Computed values

When a freestanding sheet of ordered In0.5Ga0.5Se0.5Te0.5 [R3m] (layer number N = 1) is calculated with PBE+D3, the cleavage energy Ecl is 0.3 J m⁻². When the (111) surface of L12 PdNi3 [Pm-3m] (4.2 Å film) is calculated with AM05, the work function is 4.9 eV. We ran PBEsol on ordered In0.5Ga0.5Te (11-20) [R-3m] (film thickness 4.2 Å) and found that its ionization potential (IP) is 5.2 eV. We ran PBEsol on a neutral O vacancy (V_O) (3-fold site) in baddeleyite-type hafnium dioxide (24-atom host supercell, Hf-rich regime) and found that its E_form is 1.2 eV. When ordered Hf0.5Zr0.5 [P-6m2] is calculated with PBE, the formation energy per atom is 0.0 eV atom⁻¹. We ran PET-OMat-S+D3(BJ) (machine-learned potential) on a freestanding sheet of 3R-MoSSe (layer number N = 1) and found that its cleavage energy Ecl is 0.5 J m⁻². We ran WC on B20 manganese silicide (001) (film thickness 4.5 Å) (remark: doubtful: it includes the strain energy of another functional's geometry) and found that its surface formation energy is 2.4 J m⁻². We ran r²SCAN on Ru2Ni3PtAl6 [Cm] and found that its formation energy per atom is -0.8 eV atom⁻¹. We ran r²SCAN+rVV10 on a sheet of InGaSe2 [R3m] (3 layers) (remark: doubtful) and found that its electron affinity χ is 4.2 eV. When MoSeTe [R3m] is calculated with LDA, the calculated lowest direct band-gap energy E_dir is 1.387 eV. When a Ba-for-Ca substitution (Ba_Ca) in MnCaF4 [I4/mcm] (1-in-4 replacement) is calculated with PBE (remark: doubtful), the substitutional energy is 0.3 eV. When the (010) surface of CaHgF4 [Cmmm] (11.1 Å film) is calculated with rSCAN (remark: doubtful: it includes the strain energy of another functional's geometry), the surface formation energy is 0.5 J m⁻². We ran PBE on a neutral B vacancy (V_B) (9-fold site) in FeTiB2 [Pmn21] (cell size N_atoms = 32) (remark: not the ground state) and found that its maximum atomic displacement in the host lattice is 0.062 angstrom. We ran revPBE on SnZrHf2O8 [I-42m] and found that its calculated band-gap energy is 3.6 eV. We ran PW91 on ordered Mg0.25Zn0.75Se [P-43m] (remark: doubtful: it includes the strain energy of another functional's geometry) and found that its E_mix (ref. ZnSe and MgSe, both F-43m) is 10.75 meV atom⁻¹. When the (11-20) surface of SiGe [R-3m] (7.9 Å film, hydrogen-capped) is calculated with HSE06@PBE, the ionization potential (IP) is 4.9 eV. We ran PBEsol on ordered In0.25Ga0.25Al0.5Sb [R3m] and found that its bulk modulus B0 is 50 GPa. When Ta2CrTiO8 [Imm2] is calculated with HSE06, the largest local spin magnetic moment μ_spin is 2.491 μ_B. When a freestanding sheet of 1T'-molybdenum(IV) telluride (layer count 2) is calculated with rev-vdW-DF2, the work function is 4.7 eV. As measured, MoTe2 (1T' (monoclinic), P21/m) has a work function of 4.5 eV (film, UPS). When BiSrS2F [P4/nmm] is calculated with rev-vdW-DF2 (remark: doubtful: the k-points may have missed a band edge, or a crossing of bands), the calculated lowest direct band-gap energy E_dir is 0.833 eV. When BiSrS2F (P4/nmm) is measured, the optical gap is 1.07 eV (at an unstated temperature, by optical absorption, on a powder). When ordered Al0.5Ga0.5As (11-20) [P3m1] (film thickness 4.0 Å) is calculated with PBEsol, the calculated lowest direct band-gap energy E_dir is 1.894 eV. We ran r²SCAN on PbInPd6 [P4/mmm] and found that its calculated band-gap energy is 0.0 eV. When SnCs2Br2ClI3 [Fmm2] is calculated with PBE, the mean nearest-neighbour (NN) separation for bromine is 2.675 angstrom. When a freestanding sheet of CuSnO2 [P4mm] (layer number N = 1) is calculated with LDA (remark: doubtful), the DOS within ~0.2 eV of EF is 0.227 states/eV per atom.